Simulation summary

wolframite-type MgWO4, +1% (001) biaxial strain
functional: PBEsol
electron effective mass: 2.07 m_e

Sr2Sc2O5 [P4/mmm]
functional: PBEsol
formation energy: -3.24 eV/atom

TlCaSbBr6 [P312]
functional: vdW-DF3-opt2
volume: 35.9 Å³/atom

VCdBr4 [C2/m], up-up-down magnetic order
functional: PBEsol+SOC
largest spin moment on one atom: 2.578 μB
largest orbital moment on one atom, in size: 0.017 μB
energy relative to the parallel start: -2.832 meV per V atom

Ti4CrAlN2 [P-6m2]
functional: MACE-MPA-0 (machine-learned potential)
shear modulus (Hill average): 92.30 GPa
Young's modulus (Hill average): 230.7 GPa
elastic constant C11: 287.7 GPa
elastic constant C12: 112.3 GPa
elastic constant C13: 77.21 GPa
elastic constant C33: 276.9 GPa

Hf8Ru3Zn [P4/mmm]
functional: PBEsol
formation energy: -0.39 eV/atom

TaSn2S6 [C2/m]
functional: rVV10
remark: without LO-TO splitting
highest zone-center phonon: 327 cm-1

Y5ZrZn6 [Immm]
functional: r2SCAN+D3(BJ)
remark: doubtful: it includes the strain energy of another functional's geometry
formation energy: -0.36 eV/atom

CoPt2Pd [P4/mmm]
functional: OFR2
density of states within about 0.2 eV of the Fermi level: 1.048 states/eV per atom
mean Fermi velocity: 3.958 10⁵ m/s
spin polarisation near the Fermi level: -27.43 %
largest spin moment on one atom: 2.042 μB

PbTi4O9 [C2], in the PbGe4O9 lattice
functional: r2SCAN
theoretical smallest direct gap: 3.197 eV

Pd6In2SnSb [P-6m2]
functional: BLYP
theoretical band gap: 0.00 eV

Pb6CdSTe6 [R3m], +1% biaxial strain in the (0001) plane, other dimensions held
functional: PET-MAD-S 1.6 (machine-learned potential)
energy relative to the unstrained cell: 1.923 meV/atom
mean in-plane stress, positive in tension: 0.903 GPa

Nd2CuO4 [I4/mmm]
functional: LDA
density of states within about 0.2 eV of the Fermi level: 2.702 states/eV per atom
spin polarisation near the Fermi level: 97.21 %
largest spin moment on one atom: 2.835 μB
experimental value: ordered moment 1.3 μB (for Nd, roughly, at 0.4 K, by neutron scattering, on a single crystal)

rock-salt YN [Fm-3m], -1.5% biaxial strain in the (111) plane
functional: GW (G0W0 from r2SCAN)
theoretical band gap: 0.71 eV
experimental value: unstrained YN (Fm-3m): band gap 1.5 eV

CsHBr2 [I4/mcm]
functional: HSE06
theoretical band gap: 5.66 eV

1T-PtS2, (10-10) plane strained biaxially by +3%, remaining dimensions unchanged
functional: rVV10
electron effective mass: 0.28 m_e

RbKCu2C4 [P-4m2], at 6 GPa
functional: r2SCAN
electron effective mass: 0.28 m_e

Zr2TaTe6 [C2/m]
functional: vdW-DF3-opt1
remark: doubtful: it includes the strain energy of another functional's geometry
formation energy: -0.69 eV/atom

Ru3NiGa2 [P-3m1]
functional: PET-OMat-S (machine-learned potential)
bulk modulus: 206 GPa

Zr3RuZn2 [I4/mmm], I4/mmm order with 67% unlike pairs
functional: AM05
remark: doubtful: it includes the strain energy of another functional's geometry
energy relative to the P4/mmm order: 41.42 meV/atom

PdAg2CuSn2 [Immm]
functional: PBEsol
volume: 18.2 Å³/atom

Sr3NiN3 [Cmcm]
functional: r2SCAN
volume: 17.7 Å³/atom

Sc2Hf2CoIrCu2 [P-4m2]
functional: r2SCAN
density of states within about 0.2 eV of the Fermi level: 0.665 states/eV per atom

HfFe2O [Cmmm], up-up-down magnetic order
functional: PBEsol
mean distance to the nearest neighbour: 2.092 Å